With HSE06+D3, we obtain for CsSb4O6I (space group #191) an E_form of -1.34 eV atom⁻¹.
With r²SCAN+rVV10, we obtain for Rb2Si5O11 (space group #5) a volume per atom of 16.7 Å^3/atom.
Calculations on a WS3(20-1) slab (space group #11) with r²SCAN+rVV10 yield an E_surf of 0.20 J/m2.
Calculations on a ScRe(001) slab (space group #129) with PBE yield an E_vac − EF of 3.75 eV.
With r²SCAN, without spin-orbit coupling, averaged at 300 K, we obtain for ScInF6 (space group #148) a mean hole effective mass mh* of 8.46 m_e.
With r2SCAN, we obtain for a hydrogen interstitial defect in half-Heusler ThNiSn an E_bind (single H interstitial) of -0.30 eV, a partial atomic volume of a single added H atom of 3.1 Å^3 and a change in the cell's net magnetic moment due to a single hydrogen interstitial of 0.00 Bohr magnetons.
Calculations on spinel ZnCo2O4 with r²SCAN+U yield a theoretical minimum direct band gap of 2.69 eV. Experimentally, ZnCo2O4 (Fd-3m) has an optical gap of 2.26 eV (film, optical transmission).
With r2SCAN, we obtain for Tb2LuPt (space group #62) (remark: 4f moments left out; the magnetic order is undecided) a net spin moment of 0.26 Bohr magnetons per atom.
With VASP (PBEsol with hybrid band edges), we obtain for Si with 10% Ge, doped with 10^19.55 cm⁻³ B, grown at 900 °C a log10 of the free hole concentration p in cm⁻³ of 19.55, an acceptor energy level of 0.0254 eV and a thermodynamic supersaturation of 0.0910 eV.
Calculations on YbScAu2 (space group #225) with r²SCAN+rVV10 yield a theoretical bandgap energy of 0.00 eV.
Calculations on Ba2RhIr3 (space group #53) with r2SCAN yield a largest local moment of 0.32 Bohr magnetons, a magnetisation μ0M of 0.11 T, a magnitude of the spin polarisation P at the Fermi energy of 22 % and a magnetic energy difference ΔE = E_other − EFM (lowest-energy other order) of 6.3 meV per magnetic atom.
Calculations on Sr3(BO3)2 (space group R-3c) with r2SCAN yield a ρ of 4.26 g/cm³, a decomposition energy (negative if stable) of -80 meV atom⁻¹ and a cohesive energy Ec of 6.26 eV atom⁻¹.